First-principles data

Compound, Space group, System, experiment, Functional, Average volume per atom [Å³ per atom]
Ga4Te3Se3, P1, at 8 gigapascals, -, DFT (r2SCAN), 24
CsKBe2Br6, Cm, -, -, hybrid DFT (HSE06), 34
Ba4O3F, Pm-3m, -, -, DFT (r2SCAN), 21
Na2CdGeTe2Se2, C2, -, -, hybrid DFT (HSE06), 29
MgAgAs-type TiPtGe, -, [111] axis strained uniaxially by +2%, -, DFT-PBEsol, 17
Ce2NBi, P4/nmm, -, -, DFT-PBEsol, 24
TiNbGa2, P4/mmm, -, -, DFT (r2SCAN), 16
MgAl2S4 (magnesium thioaluminate), P-42m, -, MgAl2S4 (Pnma): volume = 19.10 Å³/atom (diffraction), DFT (r2SCAN), 22